First-principles data

| Crystal | Space group | Case | experiment | Functional | Remark | Result |
|---|---|---|---|---|---|---|
| monoclinic Pt3TaSe8 | C2/m, #12 | P = 8 GPa | - | rVV10 | - | density of states within about 0.4 eV of the Fermi energy 0.370 states/eV per atom |
| monoclinic BiSn2Pd8 | C2/m, #12 | ε = +1.6% along [100], all other strain components zero | - | HSE06 hybrid DFT | - | density of states within about 0.4 eV of the Fermi energy 0.330 states/eV per atom; energy relative to the unstrained structure 1.897 meV atom⁻¹; uniaxial stress (tension positive) 2.298 GPa |
| tetragonal WHfO4 | I4_1md, #109 | - | - | r2SCAN meta-GGA | - | density of states within about 0.4 eV of the Fermi energy 0.369 states/eV per atom |
| tetragonal Ru6TiScB | P4_2/mmc, #131 | - | - | r2SCAN meta-GGA | - | density of states within about 0.4 eV of the Fermi energy 1.080 states/eV per atom; total-energy difference E − E(ordered F-43m) -14.85 meV atom⁻¹ |
| MnB2 | P6/mmm | +1.2% uniaxial strain along [0001] | unstrained MnB2 (P6/mmm): ordered moment = 2.6 μB (powder, for Mn, neutron diffraction) | r2SCAN meta-GGA | - | density of states within about 0.4 eV of the Fermi energy 0.148 states/eV per atom; largest atomic spin magnetic moment 3.039 Bohr magnetons; orbital moment m_orb of the most strongly magnetic element 0.005 Bohr magnetons; energy relative to the unstrained structure 1.058 meV atom⁻¹; uniaxial stress (tension positive) 3.420 GPa |
| tetragonal CoFeTiSi | P4_222, #93 | - | - | DFT (PBEsol) | - | density of states within about 0.4 eV of the Fermi energy 0.712 states/eV per atom; spin polarization around the Fermi energy 23.74 %; largest atomic spin magnetic moment 0.566 Bohr magnetons; total-energy difference E − E(ordered F-43m) 138.1 meV atom⁻¹ |
| orthorhombic Al4CoLu | Cmcm, #63 | in the unit cell of LaCoAl4 | - | r2SCAN meta-GGA | - | density of states within about 0.4 eV of the Fermi energy 0.375 states/eV per atom |
| Mn4Co8ZnIn3 | Pm-3m | +1% biaxial strain in the (110) plane | - | vdW-DF2 | - | density of states within about 0.4 eV of the Fermi energy 0.954 states/eV per atom; spin polarization around the Fermi energy 32.08 %; largest atomic spin magnetic moment 3.032 Bohr magnetons |
| UNi2B2C | I4/mmm | - | - | BEEF-vdW | - | density of states within about 0.4 eV of the Fermi energy 0.940 states/eV per atom; largest atomic spin magnetic moment 1.496 Bohr magnetons |
| tetragonal AgCaF4 | I4/mcm, #140 | - | - | OFR2 | - | density of states within about 0.4 eV of the Fermi energy 0.441 states/eV per atom |
| monoclinic Sn5Au6 | C2/c, #15 | in the unit cell of Cu6Sn5 | - | r2SCAN meta-GGA | doubtful: this method may have relaxed the cell to another structure than the given one | density of states within about 0.4 eV of the Fermi energy 0.274 states/eV per atom |
| orthorhombic CoZrGe | Pnma, #62 | ε_biax = +1% in the (001) plane | - | r2SCAN+SOC | - | density of states within about 0.4 eV of the Fermi energy 0.671 states/eV per atom |
| tetragonal Ga5Mn2 | P4/mbm, #127 | P = 12 GPa | Ga5Mn2 (P4/mbm) at ambient pressure: ordered moment = 1.777 μB (for Mn, neutron diffraction) | DFT-LDA | - | density of states within about 0.4 eV of the Fermi energy 0.531 states/eV per atom; spin polarization around the Fermi energy -14.75 %; largest atomic spin magnetic moment 1.693 Bohr magnetons |
| Zr2FeZn3 | P63/mmc | - | - | optB86b-vdW | - | density of states within about 0.4 eV of the Fermi energy 0.942 states/eV per atom; spin polarization around the Fermi energy -14.35 % |
| orthorhombic Cu6Co3TiZr2 | Cmcm, #63 | - | - | MS-PBEl | - | density of states within about 0.4 eV of the Fermi energy 0.376 states/eV per atom |
| rhombohedral CuGeF6 | R-3, #148 | - | - | BEEF-vdW | doubtful: the average over energy may be far from the value at the Fermi level itself, and can even change the other way | density of states within about 0.4 eV of the Fermi energy 0.336 states/eV per atom |
| tetragonal Al4CuIr3 | I4/mmm, #139 | I4/mmm-type order, 50% pairs of dissimilar atoms | - | HSE06 hybrid DFT | - | density of states within about 0.4 eV of the Fermi energy 0.198 states/eV per atom |
| tetragonal SnCo2Hf | P4_2/mmc, #131 | opposite spins on successive (100) layers | - | DFT (PBEsol) | - | density of states within about 0.4 eV of the Fermi energy 0.893 states/eV per atom; largest atomic spin magnetic moment 0.000 Bohr magnetons; E − E(FM start) -1.10 meV per Co atom |
| tetragonal NiPdScCd | P4_2/mmc, #131 | - | - | r2SCAN meta-GGA | - | density of states within about 0.4 eV of the Fermi energy 0.597 states/eV per atom; total-energy difference E − E(ordered F-43m) 64.07 meV atom⁻¹ |
| orthorhombic RuYbSe3 | Pnma, #62 | - | - | r2SCAN meta-GGA | doubtful: the cells may be in different spin or electronic states, so their differences needn't come from the stated change | density of states within about 0.4 eV of the Fermi energy 2.219 states/eV per atom |
| trigonal Fe2SrBa3Se9 | P3m1, #156 | P = 3 GPa | - | HSE12s | not the ground state | density of states within about 0.4 eV of the Fermi energy 0.329 states/eV per atom; spin polarization around the Fermi energy -2.40 %; largest atomic spin magnetic moment 3.856 Bohr magnetons |
| orthorhombic Zn5MnZrHf5 | Imm2, #44 | - | - | GAM | - | density of states within about 0.4 eV of the Fermi energy 0.477 states/eV per atom |
| trigonal Sn2FeBa3O9 | P-3m1, #164 | - | - | optPBE-vdW | - | density of states within about 0.4 eV of the Fermi energy 0.153 states/eV per atom; spin polarization around the Fermi energy 30.37 %; largest atomic spin magnetic moment 3.200 Bohr magnetons |
| orthorhombic InB6N4As3 | Imm2, #44 | -2.4% (010) biaxial strain, out-of-plane dimension fixed | - | DFT (PBEsol) | - | density of states within about 0.4 eV of the Fermi energy 0.083 states/eV per atom; energy relative to the unstrained structure 19.80 meV atom⁻¹; average in-plane stress (tensile positive) -13.45 GPa |